[optB86b-vdW] chalcopyrite AgInS2, (110) biaxial strain, ε = -3%: effective mass of electrons = 0.08 m_0
[PBE] Pb2NCl (R-3m): mean density of states in a window of roughly ±0.2 eV centred on EF = 0.114 states/eV per atom
[rev-vdW-DF2] trigonal SnReTe4 (P3m1): mass density = 7.956 g/cm³, average nearest-neighbor distance = 2.840 Å, cell length a = 3.975 Å, cell length c = 12.44 Å, average distance from the Te site to its 3 nearest neighbors = 2.844 Å
[PBEsol] triclinic BaCdAs2O7 (P-1), (001) biaxial strain, ε = -1.5%: cell length a = 5.733 Å, b = 7.215 Å, cell length c = 7.834 Å, mass density = 5.376 g/cm³, average nearest-neighbor distance = 1.835 Å, minimum first-shell distance around As = 1.686 Å [experimental value: BaCdAs2O7 (P-1): a = 5.811, b = 7.295, c = 7.72 Å (single crystal, single-crystal X-ray diffraction, on the paper's own axes)]
[r2SCAN] HgZnTe2 (P3m1), on the lattice of CdZnTe2: calculated minimum direct band gap = 0.234 eV
[PBEsol] bcc Fe (Im-3m): elastic stiffness c12 = 170.5 GPa, elastic stiffness c44 = 129.6 GPa, maximum atom-resolved spin moment = 2.146 Bohr magnetons, ν_VRH = 0.298, longitudinal sound speed in the polycrystalline material = 6.473 km/s, transverse wave speed cT in a polycrystalline solid = 3.474 km/s [experimental value: C12 141 GPa (α, single crystal), C44 116 GPa (bcc, 250 K), ordered moment 2.2 μB (bcc, for Fe, 0 K, neutron diffraction), Poisson's ratio 0.29 (Armco iron), longitudinal speed of sound 5900 m/s, or 5.9 km/s (298 K), transverse speed of sound 3.23 km/s (293 K, isotropic solid)]
[LDA] trigonal InGaSb2 (P3m1): E_f = -0.09 eV/atom
[PBE+D3(BJ)] ZnSnO2 (P4mm): calculated band-gap energy = 1.46 eV